| crystal | space group | case | theory | remark | result | experimental value |
|---|---|---|---|---|---|---|
| monoclinic PdNi$_{7}$GeSi$_{7}$ | Pm, #6 | neutral Si monovacancy (site 4 of 7), 32-atom supercell | r2SCAN meta-GGA | - | density of states N(E) averaged over approximately E$_{F}$ ± 0.4 eV 0.292 states/eV per atom | - |
| (100) tetragonal MoCo$_{3}$Ni$_{4}$ surface | I4/mmm, #139 | 5.2 Å slab | HSE06 hybrid DFT | - | density of states N(E) averaged over approximately E$_{F}$ ± 0.2 eV 0.237 states/eV per atom; spin polarization around the Fermi energy -7.27 %; maximum spin magnetic moment on a single atom 2.183 μ_B | - |
| orthorhombic Ca$_{2}$ScPt$_{4}$Si$_{3}$ | C222, #21 | neutral Ca monovacancy, vs. pure elements, 30 atoms/cell | r2SCAN meta-GGA | doubtful: it includes the strain energy of another functional's geometry | energy of formation 3.2 eV | - |
| monoclinic Hf$_{4}$Zr$_{2}$CN$_{5}$ | C2/m, #12 | neutral antisite C on the N sublattice (site 3 of 3), vs. pure elements, 36 atoms/cell | GGA-PBEsol | - | energy of formation 1.5 eV | - |
| CsTiO6I | P312 | (11-20) surface, 7.8 Å film | HISS+SOC | - | ionization potential (IP) 9.3 eV | - |
| aluminate sodalite Cd$_{4}$Al$_{6}$O$_{12}$S | - | neutral antisite Cd on the Al sublattice, 46-atom supercell | r2SCAN meta-GGA | - | total magnetic moment per cell 1 μ_B; maximum spin magnetic moment on a single atom 0.161 μ_B | - |
| wurtzite GaAs | - | Bi at the Ga position, 1/18 substitution | HSE06 hybrid DFT | - | calculated width of the largest electronic gap close to E$_{F}$ 0.375 eV; calculated E$_{gap}$ (HOMO-LUMO) 0.375 eV | undoped GaAs (F-43m): band gap = 1.42 eV (300 K, bulk) |
| BaO6Cl2 | Fdd2 | (010) surface, 6.7 Å film | HSE06 hybrid DFT | - | avg. NN distance r$_{NN}$ 1.607 Å; film thickness measured between the outermost atomic centers 6.385 Å; smallest interatomic separation 1.466 Å | - |
| AlGaO3 | P61 | - | HSEsol | - | threshold energy for strong absorption (10 per micrometer) 6.312 eV; reflectance R at λ = 589 nm 5.767 %; index of refraction at 589 nm 1.632; optical constant k at λ = 589 nm 0.000; index of refraction at 193 nm 1.905; optical constant k at λ = 193 nm 0.179 | - |
| hexagonal WNi$_{7}$ | P$\bar{6}$m2, #187 | neutral Ni monovacancy (site 1 of 3), 24-atom supercell | HISS | doubtful: the average over energy may be far from the value at the Fermi level itself, and can even change the other way | density of states N(E) averaged over approximately E$_{F}$ ± 0.4 eV 0.444 states/eV per atom | - |
| monoclinic Ge$_{3}$SiC | Cm, #8 | - | GGA-PBEsol | - | heat of formation 0.4 eV per atom | - |
| (10$\bar{1}$0) trigonal Ti$_{3}$Co$_{2}$Cu surface | P$\bar{3}$m1, #164 | 7.2 Å slab | GGA-PBEsol | - | workfunction 3.8 eV | - |
| cubic Hf$_{3}$ZrRu$_{4}$Co$_{16}$ | P$\bar{4}$3m, #215 | - | PET-OMat-S (machine-learned potential) | - | bulk modulus K 193 GPa | - |
| monoclinic CdGa$_{5}$Al$_{5}$O$_{16}$ | Cm, #8 | neutral Ga monovacancy (site 1 of 4), 27-atom supercell | GGA-PBEsol | - | calculated width of the largest electronic gap close to E$_{F}$ 2.355 eV; calculated E$_{gap}$ (HOMO-LUMO) 0.000 eV | - |
| (100) tetragonal CaWO$_{4}$ surface | I4$_{1}$/amd, #141 | 7.4 Å slab | HISS | - | ionization potential (IP) 9.4 eV | - |
| rhombohedral Po$_{2}$Bi$_{2}$S | R$\bar{3}$m, #166 | - | PET-MAD-S 1.6+D3(BJ) (machine-learned potential) | - | bulk modulus K 36 GPa | - |
| Sr2Mg5Si3 | P4mm | neutral Si vacancy (site 2 of 3), 30-atom cell | r²SCAN+D3(BJ)-ATM | - | density of states N(E) averaged over approximately E$_{F}$ ± 0.4 eV 0.245 states/eV per atom | - |
| tetragonal LuCr$_{4}$Al$_{8}$ | I4/mmm, #139 | - | GGA-PBEsol | doubtful | maximum spin magnetic moment on a single atom 0.000 μ_B; spin polarization around the Fermi energy 0.05 % | - |
| monoclinic FePt | C2/m, #12 | - | MEAM (force field) | - | volume 13 Å³/atom | FePt (P4/mmm): volume = 13.80 Å³/atom (diffraction) |
| (10$\bar{1}$0) trigonal KRhTe$_{2}$ surface | P$\bar{3}$m1, #164 | 17.7 Å slab | HSE06 hybrid DFT | - | calculated energy band gap 0.7 eV | - |
| orthorhombic Hf$_{2}$Ta$_{2}$C$_{3}$N | Pmmm, #47 | neutral Ta monovacancy, vs. pure elements, 32 atoms/cell | r²SCAN+SOC | doubtful: it includes the strain energy of another functional's geometry | energy of formation 3.7 eV | - |
| FeIr2 | C2/m | (100) surface, 9.3 Å film | r2SCAN meta-GGA | not the ground state | density of states N(E) averaged over approximately E$_{F}$ ± 0.2 eV 0.989 states/eV per atom; spin polarization around the Fermi energy -2.09 %; maximum spin magnetic moment on a single atom 3.206 μ_B | - |
| (010) orthorhombic Ag$_{2}$SnSe$_{3}$ surface | Cmc2$_{1}$, #36 | 3.7 Å slab | GGA-PBEsol | - | calculated energy band gap 0.7 eV | bulk Ag2SnSe3 (phase not stated): band gap = 0.81 eV (293 K, photoelectric gap, photoconductivity) |
| Ti6Sn2O | Fm-3m | neutral Sn vacancy, 36-atom cell | GGA-PBEsol | - | density of states N(E) averaged over approximately E$_{F}$ ± 0.4 eV 1.011 states/eV per atom | - |
| (100) orthorhombic K$_{2}$PdTe$_{2}$ surface | Immm, #71 | 10.0 Å slab | r2SCAN meta-GGA | - | avg. NN distance r$_{NN}$ 2.929 Å; film thickness measured between the outermost atomic centers 8.208 Å; smallest interatomic separation 2.541 Å | - |
| (010) orthorhombic Cu$_{2}$GeS$_{2}$Se surface | Imm2, #44 | 11.2 Å slab | r2SCAN meta-GGA | - | ionization potential (IP) 4.7 eV | - |
| orthorhombic Ca$_{2}$Pt$_{3}$PdZn$_{4}$ | C222, #21 | Cu at the Zn position (site 2 of 3), 1/12 substitution | HSE06 hybrid DFT | - | substitutional energy 0.6 eV | - |
| orthorhombic In$_{3}$AlAs$_{2}$Sb$_{2}$ | Fmm2, #42 | neutral antisite As on the Al sublattice, 32-atom supercell | r2SCAN meta-GGA | - | average outward displacement of the defect's nearest neighbors 0.109 Å; largest displacement of a host atom 0.221 Å | - |
| monoclinic WMo$_{2}$S$_{3}$Te$_{3}$ | Cm, #8 | - | PET-OMat-S+D3(BJ) (machine-learned potential) | - | lowest optical phonon frequency at Γ (imaginary shown as negative) 89.95 cm-1 | - |
| (10$\bar{1}$0) trigonal FeCo$_{4}$ surface | P$\bar{3}$m1, #164 | 8.5 Å slab | HSE06 hybrid DFT | - | density of states N(E) averaged over approximately E$_{F}$ ± 0.2 eV 0.227 states/eV per atom; spin polarization around the Fermi energy 1.24 %; maximum spin magnetic moment on a single atom 3.218 μ_B | - |
| orthorhombic ScCoP | Pnma, #62 | - | r²SCAN-L | doubtful: it includes the strain energy of another functional's geometry | heat of formation -1.1 eV per atom | - |
| LaRuIn4 | - | (001) film, about 15 Å thick (on the ordered crystal's own axes), with Al for the outermost In | HSE06 hybrid DFT | doubtful: the average over energy may be far from the value at the Fermi level itself, and can even change the other way | density of states N(E) averaged over approximately E$_{F}$ ± 0.2 eV 0.366 states/eV per atom | - |